Calculated properties

compound, symmetry, system, theory, remark, result, measured
ZnNiRuY2, No. 44, -, HSE06, without LO-TO splitting, highest Γ-point phonon frequency 205 cm-1, -
SnCdCuAgSe3S, No. 1, -, GGA-PBEsol, -, bulk modulus B0 60 GPa, -
AsTeF, P63mc, -, DD-PBE0, -, theoretical VBM–CBM gap 1.69 eV, -
ordered PbSe0.5Te0.5, No. 25, +2.4% uniaxial strain along [010], optB88-vdW, -, theoretical VBM–CBM gap 0.38 eV, "unstrained PbSe0.5Te0.5 (alloy, Fm-3m): band gap = 0.3 eV (300 K, optical gap)"
CuSn2GaO4, C2/m, "+3% uniaxial strain along [001], other dimensions held", optB88-vdW, -, E_strain 7.664 meV/atom; tension-positive uniaxial stress 5.272 GPa, -
V2In, I4/mmm, -, HSE06, without LO-TO splitting, highest Γ-point phonon frequency 321 cm-1, -
rubidium tellurate, No. 139, -, GGA-PBEsol, without LO-TO splitting, highest Γ-point phonon frequency 703 cm-1, -
SnCaNa2Br6, No. 146, -, revM11, -, theoretical minimum direct band gap 8.719 eV, -
Sc2Ga3N5, Imm2, -, HSE06+BSE, -, exciton binding energy (lowest direct state) 0.256 eV; real part of the complex refractive index at 589 nm with excitonic effects 2.509, -
alpha-rhombohedral elemental boron, -, -, HSE06, without LO-TO splitting, highest Γ-point phonon frequency 1211 cm-1, -
W4TaN5, No. 38, -, MACE-MPA-0 (machine-learned potential), -, lowest zone-centre optic mode frequency (negative when imaginary) 112.9 cm-1, -
1T-HfSe2, P-3m1, +1.8% shear strain between [1-100] and [11-20], HSEsol, -, theoretical minimum direct band gap 2.021 eV, "unstrained HfSe2 (1T, P-3m1): smallest direct gap = 2.02 eV (reflectivity)"